Benchmark for BaLu2NiO5 (Pnma)

Volume: expt.: 13.13 Å³/atom (diffraction) | calculated: r2SCAN+U 13.1 Å³/atom